Computed values

Li2ZrWO6 (space group #83) was studied in r²SCAN+rVV10 (remark: without LO-TO splitting), where its highest optical phonon frequency at Γ equals 894 cm-1.
When FeVO4 (P2/c) is measured, the bulk modulus is 174 GPa (high-pressure powder XRD). Within PET-OMat-S (machine-learned potential), FeVO4 (space group Cmmm) is found to have a bulk modulus K of 169 GPa.
Within PET-OMat-S (machine-learned potential), Pt4Bi7Sb (space group #146) (under biaxial strain of -0.8% in the (0001) plane) is found to have an elastic strain energy of 0.971 meV per atom and an average in-plane stress (tensile positive) of -0.770 GPa.
SrLa (space group Cmmm) was studied in GGA-PBEsol (remark: doubtful), where its density of states within about 0.4 eV of the Fermi energy equals 1.655 states/eV per atom.
In the lab, unstrained InAs (F-43m) shows a volume of 27.79 Å³/atom (diffraction). zinc-blende InAs (under biaxial strain of -4.5% in the (001) plane) was studied in MACE-MPA-0 (machine-learned potential), where its average volume per atom equals 28.7 A^3/atom.
Ta3WN4 (space group #44) (under biaxial strain of +2% in the (010) plane) was studied in DFT-LDA, where its calculated band gap equals 0.00 eV.
Within PBE+D3(BJ), ZnSiN2 (space group #160) is found to have a calculated smallest direct gap of 0.694 eV.
InB7N8 (space group Imm2) was studied in rev-vdW-DF2, where its average volume per atom equals 10.2 A^3/atom.
CaCuSi (space group #189) was studied in SevenNet-0 (machine-learned potential), where its bulk modulus K equals 75 GPa.
HgCrV3O10 (space group C2/m) was studied in r²SCAN, where its magnetization M equals 0.13 μ_B/atom.
InAl3As4 (space group P2/m) (at 7.5 GPa) was studied in GGA-PBEsol, where its density of states within about 0.2 eV of the Fermi energy equals 0.255 states/eV per atom.
In experiments on AlSb (F-43m), the band gap is 1.6 eV (zincblende, 0 K). Within GW (G0W0@PBE), AlSb (space group #216) is found to have a calculated band gap of 1.73 eV.
Within LAK, BaPt5 (space group P6/mmm) (-0.5% biaxial strain in the (0001) plane) is found to have a calculated band gap of 0.00 eV.
Within GFN1-xTB (tight binding), ordered Sn0.25Si0.75 (space group #166) is found to have an arithmetic mean of the Voigt and Reuss shear moduli of 32.68 GPa, a Young's modulus E in the Hill approximation of 86.55 GPa, a c11 of 129.5 GPa, a c12 of 68.31 GPa, a c13 of 52.70 GPa and a c33 of 132.2 GPa.
Within MACE-MPA-0 (machine-learned potential), ordered Ta0.5Nb0.5N (space group #156) is found to have an arithmetic mean of the Voigt and Reuss shear moduli of 42.78 GPa, a Young's modulus E in the Hill approximation of 120.8 GPa, a c11 of 280.6 GPa, a c12 of 198.7 GPa, a c13 of 195.8 GPa and a c33 of 301.8 GPa.
Rb2PbSnBr6 (space group P4/mmm) was studied in HSE06@PBE, where its calculated band gap equals 1.64 eV.
Al3PAs2 (space group P3m1) was studied in PET-MAD-S 1.6+D3(BJ) (machine-learned potential), where its arithmetic mean of the Voigt and Reuss shear moduli equals 42.34 GPa, its Young's modulus E in the Hill approximation equals 106.6 GPa, its c11 equals 138.9 GPa, its c12 equals 45.40 GPa, its c13 equals 36.41 GPa and its c33 equals 149.0 GPa.
Within bond-order (force field), ordered CdSe0.2Te0.8 (space group #160) is found to have an average volume per atom of 32.7 A^3/atom.
Sn2Si6C7Ge (space group P3m1) (+0.8% biaxial strain in the (0001) plane) was studied in PET-MAD-S 1.6 (machine-learned potential), where its elastic strain energy equals 1.940 meV per atom and its average in-plane stress (tensile positive) equals 3.014 GPa.
Within GGA-PBEsol, CuAu-type In0.5Ga0.5As is found to have a crystal density of 5.476 g/cm3, an average nearest-neighbour interatomic distance of 2.512 Å, a lattice parameter a of 4.146 Å, a lattice parameter c of 5.900 Å and a shortest interatomic distance involving Ga of 2.478 Å.
Within GGA-PBE, Ti2N2O (space group Cmc21) (+2% uniaxial strain along [100]) (remark: doubtful: the k-points may have missed a band edge, or a crossing of bands) is found to have an electron effective mass of 0.99 mₑ.
ZrWSe4 (space group #123) was studied in GGA-PBE (remark: doubtful: it includes the strain energy of another functional's geometry), where its formation energy per atom equals -0.32 eV atom⁻¹.
Within GGA-PBEsol, a freestanding sheet of TiMo3S6Se2 (+2% in-plane biaxial strain) (remark: doubtful) is found to have an ionization potential (IP) of 5.90 eV.
ordered Sn1.5Ge0.5C (space group #119) (-0.75% uniaxial deformation along [110]) was studied in RPBE, where its average volume per atom equals 21.3 A^3/atom.